| compound | symmetry | case | experiment | theory | remark | result |
|---|---|---|---|---|---|---|
| Ag<sub>3</sub>Au<sub>3</sub>Sn<sub>2</sub> | P-6m2 | - | - | MACE-MPA-0 (machine-learned potential) | - | lowest optical phonon at the zone centre (negative if imaginary) 28.62 cm⁻¹ |
| TaSi | Cmmm | - | - | PW91 | - | theoretical band gap 0.00 eV |
| ReSTe | R3m | - | ReSTe (F-43m): volume 21.19 Å³/atom (diffraction) | PBE+D3(BJ) | - | volume 20.1 Å³/atom |
| hafnium titanate | C2/m | under biaxial strain of +2.4% in the (001) plane, other dimensions fixed | - | MACE-MPA-0 (machine-learned potential) | - | energy relative to the unstrained cell 16.31 meV/atom; mean in-plane stress, positive in tension 8.014 GPa |
| SiGe | I2<sub>1</sub>2<sub>1</sub>2<sub>1</sub> | - | - | PBEsol | - | bulk modulus 81 GPa |
| aluminum nitride | Fm-3m | -2% equibiaxial strain in (111) | AlN (F-43m): smallest direct gap 5.93 eV (film, spectroscopic ellipsometry) | HSE06@PBE | - | theoretical smallest direct gap 7.563 eV |
| Ba2ScSbO6 | Fm-3m | - | - | PBE | - | volume 14.2 Å³/atom |
| BiSbSe<sub>3</sub> | - | 2D sheet | - | LDA | doubtful: it includes the strain energy of another functional's geometry | formation energy -0.26 eV/atom |
| CsCl-type CaHg | Pm-3m | - | - | PBEsol | - | density of states within about 0.2 eV of the Fermi level 0.558 states/eV per atom; mean Fermi velocity 7.893 10⁵ m/s; Drude plasma energy (mean over directions) 6.392 eV; resistivity times mean free path, ρλ (mean over directions) 10.60 10⁻¹⁶ Ω m² |
| Ba2TiReO6 | Fm-3m, No. 225 | - | - | PBEsol | - | density 7.954 g/cm³; mean distance to the nearest neighbour 2.150 Å; lattice constant a 7.963 Å; mean distance from the Ba site to its 12 nearest neighbours 2.815 Å |
| Co<sub>4</sub>NiSi<sub>10</sub> | Immm | - | - | PBEsol | - | volume 12.6 Å³/atom |
| bismuth | P6<sub>3</sub>/mmc | - | Bi (R-3m): volume 35.07 Å³/atom (78 K, diffraction) | MACE-MPA-0 (machine-learned potential) | - | volume 31.7 Å³/atom |